trigonal Ti2ZrBa3O9 (No. 164) was studied in MACE-MPA-0 (machine-learned potential), where its shear modulus (Hill average) equals 93.16 GPa, its Young's modulus (Hill average) equals 233.4 GPa, its elastic constant C11 equals 285.9 GPa, its elastic constant C12 equals 96.90 GPa, its elastic constant C13 equals 91.25 GPa and its elastic constant C33 equals 284.5 GPa.

orthorhombic MoTi (No. 65) was studied in PET-OMAD-S (machine-learned potential), where its shear modulus (Hill average) equals 41.55 GPa, its Young's modulus (Hill average) equals 115.2 GPa, its Poisson's ratio (Hill average) equals 0.387, its longitudinal speed of sound in a polycrystal equals 5.380 km/s, its transverse speed of sound in a polycrystal equals 2.312 km/s and its elastic Debye temperature equals 312.9 K.

Within DFT (PBEsol), cubic HfO2 (No. 205) is found to have a shear modulus (Hill average) of 107.9 GPa, a Young's modulus (Hill average) of 284.1 GPa, an elastic constant C12 of 176.4 GPa, an elastic constant C44 of 98.62 GPa and a Poisson's ratio (Hill average) of 0.317. When HfO2 (P21/c) is measured, the shear modulus is 109.2 GPa (powder, sonic resonance at room temperature). When HfO2 (monoclinic, P21/c) is measured, the Young's modulus is 240 GPa (298 K). When HfO2 (phase not stated) is measured, the Poisson's ratio is 0.2.

RbLaSn2S6 (P4/mmm) was studied in SevenNet-l3i5 (machine-learned potential), where its shear modulus (Hill average) equals 22.74 GPa, its Young's modulus (Hill average) equals 59.97 GPa, its elastic constant C11 equals 82.92 GPa, its elastic constant C12 equals 40.90 GPa, its elastic constant C13 equals 32.82 GPa and its elastic constant C33 equals 119.7 GPa.

Within SevenNet-0+D3(BJ) (machine-learned potential), PbGeO4 (Pmn21) is found to have a shear modulus (Hill average) of 61.54 GPa and a Young's modulus (Hill average) of 162.7 GPa.

Within CHGNet 0.3.0 (machine-learned potential), orthorhombic MoRe2O9 (No. 65) is found to have a shear modulus (Hill average) of 78.91 GPa, a Young's modulus (Hill average) of 199.7 GPa, a Poisson's ratio (Hill average) of 0.266, a longitudinal speed of sound in a polycrystal of 6.639 km/s, a transverse speed of sound in a polycrystal of 3.750 km/s and an elastic Debye temperature of 502.4 K.

Within MACE-MPA-0 (machine-learned potential), Ca2LaIrO6 (R-3) is found to have a shear modulus (Hill average) of 46.45 GPa, a Young's modulus (Hill average) of 123.3 GPa, an elastic constant C11 of 201.7 GPa, an elastic constant C12 of 99.25 GPa, an elastic constant C13 of 79.01 GPa and an elastic constant C33 of 162.1 GPa.

rhombohedral ZnMg4O5 (No. 166) was studied in SevenNet-l3i5 (machine-learned potential), where its shear modulus (Hill average) equals 85.68 GPa, its Young's modulus (Hill average) equals 214.8 GPa, its elastic constant C11 equals 276.8 GPa, its elastic constant C12 equals 86.08 GPa, its elastic constant C13 equals 73.67 GPa and its elastic constant C33 equals 285.8 GPa.

orthorhombic Ni5PtFeMn (No. 71) was studied in SevenNet-0 (machine-learned potential), where its shear modulus (Hill average) equals 56.21 GPa, its Young's modulus (Hill average) equals 151.7 GPa, its Poisson's ratio (Hill average) equals 0.350, its longitudinal speed of sound in a polycrystal equals 4.818 km/s, its transverse speed of sound in a polycrystal equals 2.317 km/s and its elastic Debye temperature equals 339.9 K.

Within DFT (PBEsol), In2AlAs3 (P3m1) is found to have a shear modulus (Hill average) of 29.90 GPa, a Young's modulus (Hill average) of 76.94 GPa, an elastic constant C11 of 105.8 GPa, an elastic constant C12 of 40.27 GPa and an elastic constant C13 of 33.67 GPa.

Within PET-OMat-S (machine-learned potential), YAlN2 (R-3m) is found to have a shear modulus (Hill average) of 80.27 GPa, a Young's modulus (Hill average) of 209.2 GPa, an elastic constant C11 of 311.7 GPa, an elastic constant C12 of 128.0 GPa, an elastic constant C13 of 82.79 GPa and an elastic constant C33 of 386.8 GPa.

Within DFT (PBE), Ga2AlP2Sb (P3m1) (on the lattice of Ga2AlAs2Sb) is found to have a shear modulus (Hill average) of 34.50 GPa, a Young's modulus (Hill average) of 81.53 GPa, an elastic constant C11 of 90.66 GPa, an elastic constant C12 of 22.22 GPa, an elastic constant C13 of 13.61 GPa and an elastic constant C33 of 103.9 GPa.

tetragonal SnSi4Ge5 (No. 119) was studied in DFT (PBE), where its shear modulus (Hill average) equals 48.67 GPa, its Young's modulus (Hill average) equals 117.4 GPa, its elastic constant C11 equals 138.9 GPa, its elastic constant C12 equals 18.79 GPa and its elastic constant C13 equals 42.05 GPa.

Within PET-OMAD-S (machine-learned potential), chalcopyrite CdSnP2 (I-42d) (on the lattice of CdSnAs2) is found to have a shear modulus (Hill average) of 28.90 GPa, a Young's modulus (Hill average) of 69.05 GPa, an elastic constant C11 of 65.19 GPa, an elastic constant C12 of 23.55 GPa, an elastic constant C13 of 24.24 GPa and an elastic constant C33 of 64.68 GPa.

Within DFT (PBE), face-centered cubic Pd is found to have a shear modulus (Hill average) of 43.22 GPa, a Young's modulus (Hill average) of 119.5 GPa, a Poisson's ratio (Hill average) of 0.382, a longitudinal speed of sound in a polycrystal of 4.428 km/s, a transverse speed of sound in a polycrystal of 1.934 km/s and an elastic Debye temperature of 261.9 K. In the lab, it shows a shear modulus of 44.1 GPa (polycrystal, 293 K), a Young's modulus of 123 GPa (polycrystal, conventional grain size), a Poisson's ratio of 0.39 (fcc, 298 K, annealed), a longitudinal speed of sound of 4372 m/s (polycrystal, 293 K), a transverse speed of sound of 1900 m/s (fcc) and a Debye temperature of 273 K (bulk value, not surface).

Within r2SCAN meta-GGA, wurtzite CdTe is found to have a shear modulus (Hill average) of 13.69 GPa, a Young's modulus (Hill average) of 36.91 GPa, an elastic constant C11 of 59.86 GPa, an elastic constant C12 of 33.37 GPa and an elastic constant C13 of 27.10 GPa. In the lab, CdTe (F-43m) shows a shear modulus of 14.2 GPa. In the lab, CdTe (cubic, F-43m) shows a Young's modulus of 36.52 GPa.

Within MACE-MPA-0 (machine-learned potential), orthorhombic Ir2RuTiO8 (No. 47) is found to have a shear modulus (Hill average) of 65.09 GPa and a Young's modulus (Hill average) of 177.9 GPa.

trigonal MoHfN2 (No. 164) was studied in SevenNet-l3i5 (machine-learned potential), where its shear modulus (Hill average) equals 97.66 GPa, its Young's modulus (Hill average) equals 268.0 GPa, its elastic constant C11 equals 441.0 GPa, its elastic constant C12 equals 260.7 GPa, its elastic constant C13 equals 292.9 GPa and its elastic constant C33 equals 633.5 GPa.

Within AM05, wurtzite InAs (No. 186) (remark: doubtful) is found to have a shear modulus (Hill average) of 25.04 GPa, a Young's modulus (Hill average) of 65.05 GPa, an elastic constant C11 of 89.90 GPa, an elastic constant C12 of 42.26 GPa, an elastic constant C13 of 28.92 GPa and an elastic constant C33 of 105.4 GPa. When InAs (F-43m) is measured, the shear modulus is 29.5 GPa (isotropic average of measured elastic constants) and the Young's modulus is 74 GPa.

rhombohedral Sn4PdFe6 (No. 166) was studied in PET-OMat-S (machine-learned potential), where its shear modulus (Hill average) equals 23.91 GPa, its Young's modulus (Hill average) equals 66.15 GPa, its elastic constant C11 equals 139.2 GPa, its elastic constant C12 equals 76.18 GPa, its elastic constant C13 equals 59.51 GPa and its elastic constant C33 equals 185.9 GPa.

Within PET-OMAD-S (machine-learned potential), monoclinic AuSb4 (No. 15) is found to have a shear modulus (Hill average) of 14.53 GPa, a Young's modulus (Hill average) of 40.22 GPa, a Poisson's ratio (Hill average) of 0.384, a longitudinal speed of sound in a polycrystal of 2.994 km/s, a transverse speed of sound in a polycrystal of 1.299 km/s and an elastic Debye temperature of 146.7 K.

Within MACE-MPA-0 (machine-learned potential), La2ScTiO6 (Fm-3m) is found to have a shear modulus (Hill average) of 51.24 GPa, a Young's modulus (Hill average) of 140.3 GPa, an elastic constant C11 of 317.7 GPa, an elastic constant C12 of 110.3 GPa, an elastic constant C44 of 30.60 GPa and a Poisson's ratio (Hill average) of 0.370.

vacancy-ordered double perovskite Rb2SeBr6 was studied in MACE-MPA-0 (machine-learned potential), where its shear modulus (Hill average) equals 4.89 GPa, its Young's modulus (Hill average) equals 12.74 GPa, its elastic constant C11 equals 15.55 GPa, its elastic constant C12 equals 8.37 GPa, its elastic constant C44 equals 6.01 GPa and its Poisson's ratio (Hill average) equals 0.303.

Within EAM (force field), tetragonal Al5Mo3 (No. 123) is found to have a shear modulus (Hill average) of 23.03 GPa, a Young's modulus (Hill average) of 62.13 GPa, an elastic constant C11 of 97.82 GPa, an elastic constant C12 of 80.02 GPa, an elastic constant C13 of 53.38 GPa and an elastic constant C33 of 72.07 GPa.